First-principles data

GGA-PBEsol run on Pd2Mn in Pnma, orthorhombic, substitutional Ti impurity at the Mn site, on 1 of 8 sublattice sites finished: unit-cell parameter a = 5.406 angstrom, unit-cell edge length b = 3.928 angstrom, cell length c = 8.068 angstrom, doped-site bond distance d_avg, averaged over the 12 nearest neighbours = 2.724 angstrom, change in cell volume per atom = 0.461 %
GGA-PBE run on NaCrSe2, (11-20) film, about 8 Å thick (on the ordered crystal's own axes) finished: unit-cell parameter a = 6.539 angstrom, unit-cell edge length b = 7.160 angstrom, avg. NN distance rNN = 2.574 angstrom, height difference Δz between the highest and lowest atoms = 5.829 angstrom
r²SCAN run on NbH in I4/mmm, tetragonal finished: unit-cell parameter a = 3.213 angstrom, cell length c = 3.898 angstrom
rev-vdW-DF2 run on ZrPbSe2S in Cm, monoclinic finished: unit-cell parameter a = 6.628 angstrom, unit-cell edge length b = 3.827 angstrom, cell length c = 10.70 angstrom, ρ = 6.109 g/cc, avg. NN distance rNN = 2.688 angstrom, mean bond length at the S site for 3-fold coordination = 2.575 angstrom
GGA-PBE run on GeSb2SeTe3, sheet finished: unit-cell parameter a = 4.203 angstrom, height difference Δz between the highest and lowest atoms = 11.06 angstrom
r²SCAN run on wurtzite CdS finished: unit-cell parameter a = 4.168 angstrom, cell length c = 6.773 angstrom, ρ = 4.710 g/cc, avg. NN distance rNN = 2.547 angstrom, minimum atomic pair distance r_min = 2.547 angstrom; vs expt.: a = 4.136, c = 6.713 Å (hexagonal), density 4.826 g/cm³ (hexagonal, single crystal, 298 K)
GGA-PBE run on BaMgF2Cl2 in Cm, O substituting for Cl (site 2 of 4), 1 in 8 finished: unit-cell parameter a = 19.17 angstrom, unit-cell edge length b = 4.078 angstrom, cell length c = 6.847 angstrom, mean dopant–nearest-neighbour distance = 2.032 angstrom, change in cell volume per atom = -0.188 %
GGA-PBEsol run on ZrN in P63/mmc, hexagonal finished: unit-cell parameter a = 3.163 angstrom, cell length c = 5.437 angstrom
GGA-PBE run on GaSc3N4 in Pm, monoclinic, substitutional Sb impurity at the N site (next to 5 Sc), on 1 of 16 sublattice sites finished: unit-cell parameter a = 5.271 angstrom, unit-cell edge length b = 3.529 angstrom, cell length c = 6.188 angstrom, doped-site bond distance d_avg, averaged over the 5 nearest neighbours = 2.806 angstrom, change in cell volume per atom = 9.912 %
GGA-PBE run on W3NbB4 in Amm2, orthorhombic, substitutional C impurity at the B site (site 3 of 3), on 1 of 12 sublattice sites finished: unit-cell parameter a = 6.184 angstrom, unit-cell edge length b = 3.209 angstrom, cell length c = 8.578 angstrom, doped-site bond distance d_avg, averaged over the 2 nearest neighbours = 1.821 angstrom, change in cell volume per atom = -0.433 %
GGA-PBEsol run on Nb2CN in P3m1, trigonal finished: unit-cell parameter a = 3.266 angstrom, cell length c = 5.777 angstrom
DFT-LDA run on m-ZrO2 finished: unit-cell parameter a = 5.087 angstrom, unit-cell edge length b = 5.185 angstrom, cell length c = 5.241 angstrom; vs expt.: a = 5.145, b = 5.208 Å (monoclinic (baddeleyite), on the paper's own axes)
GGA-PBEsol run on PdCo3Si4 in R3, rhombohedral, substitutional Ga impurity at the Si site (next to 6 Co, 1 Pd and 6 Si), 25% Ga substitution finished: unit-cell parameter a = 6.357 angstrom, cell length c = 7.994 angstrom, doped-site bond distance d_avg, averaged over the 13 nearest neighbours = 2.623 angstrom, change in cell volume per atom = 2.667 %
r2SCAN+D3(BJ) run on PbCdTe2 in R3m finished: unit-cell parameter a = 4.544 angstrom, cell length c = 25.69 angstrom
GGA-PBEsol run on TiZrGe2Si2 in C2, monoclinic finished: unit-cell parameter a = 5.012 angstrom, unit-cell edge length b = 8.572 angstrom, cell length c = 5.085 angstrom, ρ = 5.946 g/cc, avg. NN distance rNN = 2.630 angstrom, mean bond length at the Zr site for 10-fold coordination = 2.788 angstrom
GGA-PBE run on InAlNSb in R3m finished: unit-cell parameter a = 3.944 angstrom, cell length c = 19.84 angstrom